Zr3CN2 in C2/m, 50% unlike-species pairs, C2/m ordering by DFT-r2SCAN → formation energy -1.73 eV per atom
carbon dioxide (CO2) in P6222 by MS2 (remark: doubtful: it includes the strain energy of another functional's geometry) → formation energy -0.55 eV per atom
M'-yttrium tantalate, starting from the P2/c structure by DFT-PBE (remark: doubtful: it includes the strain energy of another functional's geometry) → formation energy -3.34 eV per atom; vs observed: formation enthalpy -2067 kJ/mol (M' monoclinic, powder, 298 K, oxide melt solution calorimetry with literature oxide enthalpies)
Au2CuInSn4 in Pmn21 by DFT-PBE (remark: doubtful: it includes the strain energy of another functional's geometry) → formation energy -0.04 eV per atom
Ba2P in R-3m by rSCAN (remark: doubtful: it includes the strain energy of another functional's geometry) → formation energy -1.02 eV per atom
Ag3Cu3In2 in Pmm2 by DFT-PBEsol (remark: doubtful: it includes the strain energy of another functional's geometry) → formation energy 0.03 eV per atom
CaSrGe2O6 in P4/mmm by PBE+D3(BJ) → formation energy -2.23 eV per atom
VSiCSn in R3m by PET-OMat-S (machine-learned potential) (remark: doubtful: it includes the strain energy of another functional's geometry) → formation energy 0.62 eV per atom